{"formula": "In3SbBi2", "sg": "P3m1", "case": "neutral Bi-on-Sb antisite, 24-atom cell, from the pure elements", "xc": "MACE-MPA-0 (machine-learned potential)", "formation energy [eV]": 0.26}
{"formula": "PbSnF₄", "sg": "C222₁", "case": "antimony substitutional on tin (SbSn), 1 in 4", "xc": "MACE-MPA-0 (machine-learned potential)", "substitution energy [eV]": 0.98}
{"formula": "TiSiN₂O", "sg": "Cc", "xc": "SevenNet-l3i5 (machine-learned potential)", "bulk modulus [GPa]": 116}
{"formula": "A15 Mo₃Ga", "case": "neutral vacancy on the gallium sublattice (VGa), 32-atom cell, Mo-rich", "xc": "DFT-PBE", "formation energy [eV]": 2.73}
{"formula": "K₂PbO₃", "sg": "Cmcm", "xc": "DFT (LDA)", "remark": "doubtful", "hole mass (harmonic mean over directions) [m_e]": 1.934}
{"formula": "TiVCo₂Si₂", "sg": "P2₁/m", "xc": "DFT-PBE", "shortest distance between two atoms [Å]": 2.265}
{"formula": "InAlO₃", "sg": "R3m", "xc": "HSE06@PBE", "calculated band gap [eV]": 3.88}
{"formula": "TaGeSi", "sg": "P3₂12", "case": "tin substitutional on tantalum (SnTa), 1 in 9", "xc": "DFT-PBEsol", "remark": "doubtful: it includes the strain energy of another functional's geometry", "substitution energy [eV]": 4.33}
{"formula": "TaMo₃S₈", "sg": "P6̄m2", "xc": "DFT-r2SCAN", "density of states within about 0.4 eV of the Fermi level [states/eV per atom]": 0.180}
{"formula": "YB₁₂", "sg": "Fm3̄m", "xc": "DFT-PBE", "volume [Å³ per atom]": 8.1, "experiment": "volume 8.11 Å³/atom (diffraction)"}
{"formula": "Al₂PAs", "sg": "P3m1", "case": "(112̄0) face, 5.9 Å film", "xc": "SevenNet-l3i5 (machine-learned potential)", "surface energy [J/m²]": 0.77}
{"formula": "CdCuAl₄O₈", "sg": "F4̄3m", "xc": "DFT-PBE", "density [g/cm³]": 4.722, "mean distance to the nearest neighbour [Å]": 1.956, "lattice constant a [Å]": 8.337, "mean distance from Cu to its 4 nearest neighbours [Å]": 2.027, "mean distance from Cd to its 4 nearest neighbours [Å]": 2.097}
{"formula": "TaNb₃Cr₈", "sg": "P3m1", "xc": "DFT-PBEsol", "volume [Å³ per atom]": 13.5}
{"formula": "Pt3Se4Te2", "sg": "C2/m", "case": "(010) surface, 3.9 Å film", "xc": "DFT-PBEsol", "electron affinity [eV]": 4.81}
{"formula": "MgZn₄S₅", "sg": "R3m", "case": "(112̄0) face, 5.8 Å film", "xc": "DFT-PBE", "electron affinity [eV]": 3.45}
{"formula": "Zr₂CO", "sg": "R3̄m", "case": "(101̄0) face, 4.7 Å film", "xc": "DFT-PBE", "density of states within about 0.2 eV of the Fermi level [states/eV per atom]": 0.671}
{"formula": "TiTaCN", "sg": "R3m", "xc": "DFT-PBEsol", "volume [Å³ per atom]": 10.2}
{"formula": "TiGeSi", "sg": "C2/c", "case": "(001) face, 8.6 Å film", "xc": "DFT-PBE", "density of states within about 0.2 eV of the Fermi level [states/eV per atom]": 0.860}
{"formula": "LiMnAs", "sg": "P4/nmm", "case": "(100) face, 7.6 Å film", "xc": "DFT-PBE", "remark": "not the ground state; doubtful: it includes the strain energy of another functional's geometry", "surface energy [J/m²]": 0.68}
{"formula": "NbWS₃Se", "sg": "Cm", "case": "ultrathin sheet, 1 layer", "xc": "PBE+D3(BJ)", "mean distance to the nearest neighbour [Å]": 2.441, "height between the outermost atoms [Å]": 3.282, "lattice constant a [Å]": 3.280, "lattice constant b [Å]": 5.685}
{"formula": "Au₄N₃F₃", "sg": "C2", "case": "(100) face, 9.0 Å film", "xc": "DFT-PBE", "calculated band gap [eV]": 0.29}
{"formula": "HgTe", "sg": "P3₂21", "case": "selenium substitutional on tellurium (SeTe), 1 in 12", "xc": "DFT-PBE", "calculated widest gap near the Fermi level [eV]": 0.763, "calculated gap between filled and empty levels [eV]": 0.763, "experiment": "undoped HgTe (zincblende, F-43m): band gap 0.0 eV (298 K, zero-gap, direct)"}
{"formula": "WMo₃O₁₂", "sg": "Amm2", "case": "ultrathin sheet, 1 layer", "xc": "rev-vdW-DF2", "remark": "doubtful", "ionization potential [eV]": 8.26}
{"formula": "PtNi₂", "case": "thin film exposing the (110) face, about 8 Å thick ({100} on the underlying cubic axes), with Au for the outermost Pt", "xc": "DFT-PBEsol", "density of states within about 0.2 eV of the Fermi level [states/eV per atom]": 1.605, "spin polarisation near the Fermi level [%]": -72.57, "largest spin moment on one atom [μB]": 0.686}